* SrRu2O6 (P-31m): hybrid DFT (HSE06) ΔHf -1.50 eV per atom
* NdMnN2 (Pmmn): DFT (r2SCAN) ΔHf -1.14 eV per atom
* Ba2AgSb (Fm-3m): r²SCAN+rVV10 ΔHf -0.86 eV per atom
* SrMo2O7 (P4/mbm): DFT (r2SCAN) ΔHf -2.36 eV per atom
* NdZr3Ta2 (P21/c): DFT (r2SCAN) ΔHf 0.07 eV per atom
* FeAl2B2 (P4/mbm): DFT (r2SCAN) ΔHf -0.13 eV per atom
* L12 VPt3: DFT (LDA) ΔHf -0.44 eV per atom; vs observed: VPt3 (I4/mmm): formation enthalpy -110 kJ/mol (direct synthesis calorimetry at 1473 K)
* B2S (P-3m1): DFT (r2SCAN) ΔHf 0.07 eV per atom
* Cd3Be2O5 (Pm): DFT (r2SCAN) ΔHf -1.90 eV per atom
* BaLaTc2O5N (P4/mmm): hybrid DFT (HSE06) ΔHf -2.09 eV per atom
* SrZnTe2 (I4/mcm): DFT (r2SCAN) ΔHf -1.17 eV per atom
* ZrRuO4 (Pca21): DFT (r2SCAN) ΔHf -2.40 eV per atom
* TaMnFe2OsGe (Cmc21): r²SCAN+rVV10 ΔHf -0.19 eV per atom
* HfNbSi2 (P21/c): DFT (r2SCAN) ΔHf -0.73 eV per atom
* Sr2Y2O5 (Pnnm): DFT (r2SCAN) ΔHf -3.46 eV per atom
* TiSbCO5 (C2/m): r²SCAN+U+rVV10 ΔHf -2.04 eV per atom